Simulation summary

[PET-MAD-S 1.6 (machine-learned potential)] Ga1 In2 La3 (P3̄m1): volume = 29.3 A^3/atom
[r2SCAN+D3(BJ)] SiMoO5 (C2/c): volume = 12.2 A^3/atom
[r2SCAN meta-GGA] Ag1 Ir7 (P4/mmm), biaxially strained by -0.5% in the (110) plane: volume = 14.5 A^3/atom
[GGA-PBEsol] ZnCdSn3O8 (Cm), +0.5% uniaxial strain along [010]: volume = 13.1 A^3/atom
[r2SCAN+D3(BJ)] C1 O1 Ti2 (R3m): volume = 9.9 A^3/atom
[r2SCAN meta-GGA] As2 Cd1 Li2 Zn1 (R3m): volume = 18.9 A^3/atom
[r2SCAN meta-GGA] Ba1 Ca1 Sr3 Te5 (Cm): volume = 37.9 A^3/atom
[BEEF-vdW] Sn1 Ta1 V2 (Cmcm), biaxially strained by -0.75% in the (001) plane: volume = 16.4 A^3/atom
[HSE06 hybrid DFT] Sc1 Sn1 Te1 (P4/nmm), at a pressure of 2 GPa: volume = 24.4 A^3/atom
[GGA-PBEsol] Bi2 Mg1 (I4₁22): volume = 32.5 A^3/atom
[GGA-PBEsol] Ge2 La2 Nb1 Zr1 (Immm): volume = 23.4 A^3/atom
[PBE0-1/3] Rh2O3(II)-type indium oxide, biaxially strained by +3% in the (010) plane: volume = 12.5 A^3/atom [experiment: unstrained In2O3 (R-3c): volume = 12.61 Å³/atom (diffraction)]
[HISS+SOC] Ca2 La1 Y1 Zn2 (Pm): volume = 30.6 A^3/atom
[MS-PBEl] Ti2Zn2NiCuAl2 (P-4m2): volume = 13.9 A^3/atom
[MS1] RbZn4P2As (P4/mmm): volume = 21.5 A^3/atom
[SOGGA] Al2 C4 Mo3 Ta3 (P3̄m1): volume = 12.6 A^3/atom
[SevenNet-l3i5+D3(BJ) (machine-learned potential)] Ag2O3 (Fdd2), +1.5% uniaxial strain along [001]: volume = 12.8 A^3/atom [experiment: unstrained Ag2O3 (Fdd2): volume = 12.36 Å³/atom (diffraction)]
[r2SCAN meta-GGA] Be1 Se1 Te2 Zn2 (P6₃mc): volume = 24.6 A^3/atom
[HISS+SOC] MgGeAs2 (I-42d), at 2 GPa: volume = 23.6 A^3/atom
[HSE06 hybrid DFT] Ga2 Y1 Zn2 (I4/mmm), at a pressure of 4.5 GPa: volume = 17.4 A^3/atom
[OFR2] Ge1 Ni4 Y1 (Cmmm): volume = 13.6 A^3/atom
[r2SCAN meta-GGA] InLaPt2Al2 (P-3m1): volume = 20.2 A^3/atom
[r2SCAN meta-GGA] BaOsO3 (Pm-3m), at 4 GPa: volume = 12.7 A^3/atom
[PET-MAD-S 1.6 (machine-learned potential)] NiAs-type scandium monotelluride, +3% uniaxial strain parallel to [112̄0]: volume = 26.1 A^3/atom
[r2SCAN meta-GGA] TiSiC2 (P3m1), -1% uniaxial strain along [0001]: volume = 11.6 A^3/atom
[mBEEF] KLiTe (P4/nmm): volume = 29.7 A^3/atom [experiment: volume = 30.12 Å³/atom (diffraction)]
[r2SCAN meta-GGA] Au2 Cu1 Mo1 (P4mm): volume = 15.5 A^3/atom
[SCAN] TiNiCuAl (F-43m), at 4 GPa: volume = 12.5 A^3/atom
[HSE06 hybrid DFT] Co2 W1 (Fd3̄m): volume = 12.5 A^3/atom
[r2SCAN meta-GGA] Si7 Sn1 (I4̄2m), at a pressure of 4 GPa: volume = 20.8 A^3/atom
[GGA-PBEsol] Al5 As4 Sb1 (Immm): volume = 19.0 A^3/atom
[EAM (force field)] Ag1 Co4 (Immm): volume = 12.5 A^3/atom